First-principles data

ZrMoO₄ (space group Cmmm, #65), (100)-oriented surface, 13.4 Å film; HSE06 (remark: doubtful); theoretical band gap 0.46 eV
LiCaBi (space group Pnma); HSE12s; theoretical band gap 1.03 eV
Ca₂Hf₃O₈ (space group C2/m, #12), (110)-oriented surface, 10.9 Å film; PBEsol (remark: doubtful: two programs disagree under PBEsol); theoretical band gap 3.75 eV
CaZrO3 (space group Cmcm), (010) surface, 5.2 Å film; HISS; theoretical band gap 3.34 eV
Mg₄Pt₂Ga₃ (space group C2/m, #12), (110)-oriented surface, 8.1 Å film; HSE06; theoretical band gap 0.00 eV
Sr₃InAlSi₂ (space group Imm2, #44), (010)-oriented surface, 7.2 Å film; LDA; theoretical band gap 0.00 eV
MgIrCoAl (space group F-43m, #216), (110)-oriented surface, 12.6 Å film; PBEsol; theoretical band gap 0.00 eV
Mg3Ta2TiOs6 (space group Cmmm); vdW-DF-cx; theoretical band gap 0.00 eV
ZrVTe₄ (space group P2/m, #10), freestanding sheet, 1 layer; rVV10; theoretical band gap 0.00 eV
wolframite NiWO₄, (010)-oriented surface, 11.2 Å film; r2SCAN+rVV10 (remark: not the ground state); theoretical band gap 1.77 eV; vs measured: bulk NiWO4 (monoclinic wolframite, P2/c): band gap 3.0 eV (powder, 300 K, optical absorption)
ZrNiSi (space group P4/nmm, #129); PBEsol; theoretical band gap 0.00 eV
BaSbO₂Cl (space group Cmcm, #63), (100)-oriented surface, 5.8 Å film; HSE06; theoretical band gap 3.33 eV
Hg₃InGa₂Te₃I₃ (space group P31m, #157); RS-DDH; theoretical band gap 1.59 eV
Cs₂MoOF₅, (100) thin film, about 10 Å thick ({110} on the underlying cubic axes), with Cl for the outermost F; HSE06; theoretical band gap 2.91 eV
Al₆AsSb₅ (space group C2, #5); HSE12; theoretical band gap 1.93 eV
Ta3Nb4Mn (space group P4/mmm); HSE06; theoretical band gap 0.00 eV
Fe₃Al₂ (space group Fdd2, #43), (100)-oriented surface, 8.6 Å film; HISS; theoretical band gap 0.00 eV
Sc₄CSn₂ (space group I4/mmm, #139), (001)-oriented surface, 22.2 Å film; HSE06; theoretical band gap 0.00 eV
LaNi₄Si₂ (space group I4/mcm, #140), (101)-oriented surface, 12.8 Å film; HSE06; theoretical band gap 0.00 eV
Sc₄HfRu (space group P4/mmm, #123); PBEsol; theoretical band gap 0.00 eV
Au5Cu, (100) film, about 10 Å thick, with Li for the outermost Au; HSE06; theoretical band gap 0.00 eV
NbWMo₃ (space group I4mm, #107), (110)-oriented surface, 6.7 Å film; r2SCAN; theoretical band gap 0.00 eV
Pb3SSeTe (space group P21/m), (010) surface, 8.7 Å film; WC; theoretical band gap 1.17 eV
Bi2O2ClBr (space group P4mm), sheet, 2 layers; r2SCAN+rVV10; theoretical band gap 2.75 eV